According to r²SCAN, tetragonal Cd3ZnO4 (space group I4/mmm) has a ρ of 7.891 g/cm³, an average nearest-neighbor distance ⟨d_NN⟩ of 2.209 Å, a cell parameter a of 4.628 Å, a lattice parameter c of 9.171 Å and an avg. NN distance at the Cd site (6 neighbors) of 2.337 Å. At the r²SCAN level, orthorhombic CaMgY4O8 (space group Amm2) shows a ρ of 4.761 g/cm³, an average nearest-neighbor distance ⟨d_NN⟩ of 2.222 Å, a cell parameter a of 10.81 Å, a cell length b of 3.255 Å, a lattice parameter c of 10.87 Å and a mean Ca–neighbor distance (2 nearest neighbors) of 2.285 Å. At the HSE06 level, monoclinic MgZn3TeSe3 (space group Pm) shows a ρ of 4.779 g/cm³, an average nearest-neighbor distance ⟨d_NN⟩ of 2.512 Å, a cell parameter a of 5.875 Å, a cell length b of 4.161 Å, a lattice parameter c of 8.316 Å and a lattice angle β of the conventional cell of 90.07 degrees. Experiment gives unstrained Mo (bc cubic, Im-3m) a density of 10.2 g/cm³ (293 K). According to r²SCAN, Mo (molybdenum) (-1.5% uniaxial strain along [001]) has a ρ of 10.27 g/cm³, an average nearest-neighbor distance ⟨d_NN⟩ of 2.722 Å, a minimum first-shell distance around Mo of 2.722 Å, a maximum distance from Mo to its first-shell neighbors of 2.722 Å and an average transverse strain of 0.375 %. According to r²SCAN, orthorhombic Pb3CdSTe3 (space group Amm2) has a ρ of 7.184 g/cm³, an average nearest-neighbor distance ⟨d_NN⟩ of 2.853 Å, a cell parameter a of 4.534 Å, a cell length b of 12.10 Å, a lattice parameter c of 9.678 Å and an avg. NN distance at the Cd site (4 neighbors) of 2.874 Å. According to r²SCAN, monoclinic Sn2SiC (space group Cm) has a ρ of 5.352 g/cm³, an average nearest-neighbor distance ⟨d_NN⟩ of 2.314 Å and an average nearest-neighbor distance for tin atoms of 2.276 Å. At the r²SCAN level, Ni3Pb (space group Pm-3m) shows a ρ of 11.94 g/cm³, an average nearest-neighbor distance ⟨d_NN⟩ of 2.661 Å, a cell parameter a of 3.764 Å and an avg. NN distance at the Ni site (12 neighbors) of 2.661 Å. At the r²SCAN+rVV10 level, trigonal SnBi4O7 (space group P-3m1) shows a ρ of 8.948 g/cm³, an average nearest-neighbor distance ⟨d_NN⟩ of 2.357 Å, a cell parameter a of 3.620 Å, a lattice parameter c of 17.45 Å and a mean distance between the O site and its first-shell neighbors of 2.462 Å. At the r²SCAN level, cubic ScNbO4 (scandium niobate) (space group F-43m) shows a ρ of 1.969 g/cm³, an average nearest-neighbor distance ⟨d_NN⟩ of 1.863 Å, a cell parameter a of 8.798 Å and an avg. NN distance at the Sc site (4 neighbors) of 1.968 Å. According to r²SCAN, cubic Ti2NbSn (space group Fm-3m) has a ρ of 7.185 g/cm³, an average nearest-neighbor distance ⟨d_NN⟩ of 2.847 Å, a cell parameter a of 6.574 Å and an avg. NN distance at the Sn site (8 neighbors) of 2.847 Å. According to r²SCAN, trigonal Ga4In2As5Sb (space group P3m1) has a ρ of 5.420 g/cm³, an average nearest-neighbor distance ⟨d_NN⟩ of 2.518 Å, a cell parameter a of 4.146 Å, a lattice parameter c of 20.68 Å and an avg. NN distance at the In site (4 neighbors) of 2.670 Å. At the r²SCAN level, rhombohedral Y2LuAlS6 (space group R3) shows a ρ of 4.206 g/cm³, an average nearest-neighbor distance ⟨d_NN⟩ of 2.523 Å, a cell parameter a of 6.663 Å, a lattice parameter c of 17.62 Å and an avg. NN distance at the Lu site (6 neighbors) of 2.671 Å. At the r²SCAN level, orthorhombic TiSiO4 (titanium orthosilicate) (space group Cmmm) shows a ρ of 4.249 g/cm³, an average nearest-neighbor distance ⟨d_NN⟩ of 1.822 Å, a cell parameter a of 6.223 Å, a cell length b of 6.292 Å, a lattice parameter c of 2.794 Å and an avg. NN distance at the Ti site (6 neighbors) of 1.943 Å. According to r²SCAN, Zr4BN3 (space group Pm-3m) has a ρ of 6.872 g/cm³, an average nearest-neighbor distance ⟨d_NN⟩ of 2.328 Å, a cell parameter a of 4.656 Å and an avg. NN distance at the Zr site (6 neighbors) of 2.328 Å. According to r²SCAN, tetragonal MgCd2WN4 (space group I-42m) has a ρ of 6.984 g/cm³, an average nearest-neighbor distance ⟨d_NN⟩ of 2.002 Å, a cell parameter a of 4.835 Å, a lattice parameter c of 9.946 Å and an avg. NN distance at the Cd site (4 neighbors) of 2.249 Å. Measurements on MoWC2 (P63/mmc) find a = 2.907, c = 11.372 Å (hexagonal P6_3/mmc, ceramic, X-ray diffraction). At the r²SCAN level, hexagonal MoWC2 (space group P6_3/mmc) shows a ρ of 12.08 g/cm³, an average nearest-neighbor distance ⟨d_NN⟩ of 2.196 Å, a cell parameter a of 2.913 Å, a lattice parameter c of 11.36 Å and an avg. NN distance at the W site (6 neighbors) of 2.212 Å. At the r²SCAN level, tetragonal WMoPt2 (space group I4/mmm) shows a ρ of 18.29 g/cm³, an average nearest-neighbor distance ⟨d_NN⟩ of 2.714 Å, a cell parameter a of 3.838 Å, a lattice parameter c of 8.263 Å and a d_min(W–any atom) of 2.714 Å. According to r²SCAN, trigonal Si3C (space group P3m1) (at 15 GPa) has a ρ of 3.070 g/cm³, an average nearest-neighbor distance ⟨d_NN⟩ of 1.962 Å, a minimum first-shell distance around Si of 1.860 Å and a maximum distance from Si to its first-shell neighbors of 2.269 Å. According to r²SCAN, rhombohedral Sc2YAlO6 (space group R-3) has a ρ of 4.251 g/cm³, an average nearest-neighbor distance ⟨d_NN⟩ of 1.995 Å, a cell parameter a of 5.475 Å, a lattice parameter c of 13.62 Å and an avg. NN distance at the Sc site (6 neighbors) of 2.155 Å. According to HSE06, monoclinic SrPb5Te6 (space group C2/m) has a ρ of 7.428 g/cm³, an average nearest-neighbor distance ⟨d_NN⟩ of 3.254 Å, a cell parameter a of 8.029 Å, a cell length b of 13.90 Å, a lattice parameter c of 8.026 Å and a lattice angle β of the conventional cell of 109.5 degrees. Experiment gives Sr2ScSbO6 (tetragonal) a density of 5.49 g/cm³. According to r²SCAN, cubic Sr2ScSbO6 (space group Fm-3m) has a ρ of 5.545 g/cm³, an average nearest-neighbor distance ⟨d_NN⟩ of 2.154 Å, a cell parameter a of 8.065 Å and a mean Sr–neighbor distance (12 nearest neighbors) of 2.852 Å. Experiment gives SnS (herzenbergite, Pnma) a density of 5.22 g/cm³. According to PBEsol, tetragonal SnS (tin monosulfide) (space group I4_1md) has a ρ of 5.252 g/cm³, an average nearest-neighbor distance ⟨d_NN⟩ of 2.860 Å, a cell parameter a of 3.709 Å, a lattice parameter c of 13.86 Å and an avg. NN distance at the Sn site (6 neighbors) of 2.898 Å. According to r²SCAN, WMo2Ni (space group I4/mmm) has a ρ of 12.42 g/cm³, an average nearest-neighbor distance ⟨d_NN⟩ of 2.692 Å, a cell parameter a of 4.043 Å, a lattice parameter c of 7.109 Å and an avg. NN distance at the Mo site (12 neighbors) of 2.747 Å. According to HSE06, triclinic Mg2Zn3CdS2Se4 (space group P1) has a ρ of 4.260 g/cm³, an average nearest-neighbor distance ⟨d_NN⟩ of 2.427 Å, a cell parameter a of 6.664 Å, a cell length b of 7.042 Å, a lattice parameter c of 7.063 Å and a mean Cd–neighbor distance (4 nearest neighbors) of 2.617 Å. According to r²SCAN, orthorhombic Ta3PtN (space group Pmmm) has a ρ of 16.90 g/cm³, an average nearest-neighbor distance ⟨d_NN⟩ of 2.269 Å, a cell parameter a of 2.986 Å, a cell length b of 4.237 Å, a lattice parameter c of 5.840 Å and an avg. NN distance at the Ta site (2 neighbors) of 2.108 Å. At the r²SCAN level, orthorhombic CdZn2S3 (space group Cmc2_1) shows a ρ of 4.391 g/cm³, an average nearest-neighbor distance ⟨d_NN⟩ of 2.364 Å, a cell parameter a of 3.899 Å, a cell length b of 20.54 Å, a lattice parameter c of 6.409 Å and an avg. NN distance at the S site (4 neighbors) of 2.407 Å. According to PBEsol, orthorhombic WPd2 (space group Immm) has a ρ of 15.04 g/cm³, an average nearest-neighbor distance ⟨d_NN⟩ of 2.708 Å, a cell parameter a of 2.741 Å, a cell length b of 3.915 Å, a lattice parameter c of 8.162 Å and an avg. NN distance at the Pd site (12 neighbors) of 2.744 Å. When MgS (Fm-3m) is measured, the density is 2.68 g/cm³ (cubic, 298 K) and a = 5.2 Å (cubic, 298 K). At the r²SCAN level, rock-salt magnesium sulfide (space group Fm-3m) shows a ρ of 2.674 g/cm³, an average nearest-neighbor distance ⟨d_NN⟩ of 2.596 Å, a cell parameter a of 5.193 Å and a mean S–neighbor distance (6 nearest neighbors) of 2.596 Å. At the PBEsol level, tetragonal MoWO4 (space group P-42_1m) shows a ρ of 8.660 g/cm³, an average nearest-neighbor distance ⟨d_NN⟩ of 1.976 Å, a cell parameter a of 4.909 Å, a lattice parameter c of 5.472 Å and an avg. NN distance at the Mo site (6 neighbors) of 2.042 Å. At the r²SCAN level, rhombohedral Sr2CuZn (space group R3m) shows a ρ of 3.846 g/cm³, an average nearest-neighbor distance ⟨d_NN⟩ of 2.888 Å, a cell parameter a of 4.377 Å, a lattice parameter c of 23.74 Å and an avg. NN distance at the Zn site (3 neighbors) of 2.527 Å. At the r²SCAN+rVV10 level, orthorhombic CoCuCrS4 (space group P222) (remark: doubtful) shows a ρ of 3.619 g/cm³, an average nearest-neighbor distance ⟨d_NN⟩ of 2.166 Å, a cell parameter a of 5.121 Å, a cell length b of 5.205 Å, a lattice parameter c of 5.211 Å and a mean Cu–neighbor distance (4 nearest neighbors) of 2.269 Å. According to r²SCAN+D3(BJ), LiSbS2 (space group Pnma) has a ρ of 3.685 g/cm³, an average nearest-neighbor distance ⟨d_NN⟩ of 2.421 Å, a cell parameter a of 5.951 Å, a cell length b of 3.859 Å, a lattice parameter c of 15.14 Å and an avg. NN distance at the Li site (4 neighbors) of 2.435 Å.